Simulation summary

When GeI2 (P-3m1) is measured, the band gap is 2.59 eV (optical measurement).
Task: estimate the DD-r2SCANH with spin-orbit coupling result for GeI$_{2}$ (germanium diiodide) [R$\bar{3}$m].
Answer: calculated band-gap energy 2.8 eV

Task: estimate the r2SCAN meta-GGA result for Y2MgHfSb2 [P-4m2].
Answer: calculated band-gap energy 0.0 eV

Task: estimate the GW (G0W0@r2SCAN) result for GaTeCl [Pnnm] (start: r²SCAN).
Answer: calculated band-gap energy 3.5 eV

Q: What does HSE06 hybrid DFT give for GaNH2 [P-3m1]?
A: The calculated band-gap energy is 4.6 eV.